{"compound": "RuFeSi₄", "space_group": "Pmma", "system": "2 + 2 superlattice", "method": "DFT (r2SCAN)", "heat of formation [eV atom⁻¹]": -0.29}
{"compound": "BiNbO₄ (bismuth niobate)", "space_group": "Cmc2₁", "method": "WC", "mean atomic volume [Å3/atom]": 13.7, "expt.": "BiNbO4 (P-1): volume = 13.55 Å³/atom (diffraction)"}
{"compound": "Al2S2Te", "space_group": "I41md", "method": "DSH", "optical transition energy (median) [eV]": 7.269}
{"compound": "PdV₅", "space_group": "P4/mmm", "method": "AM05", "mean atomic volume [Å3/atom]": 13.2}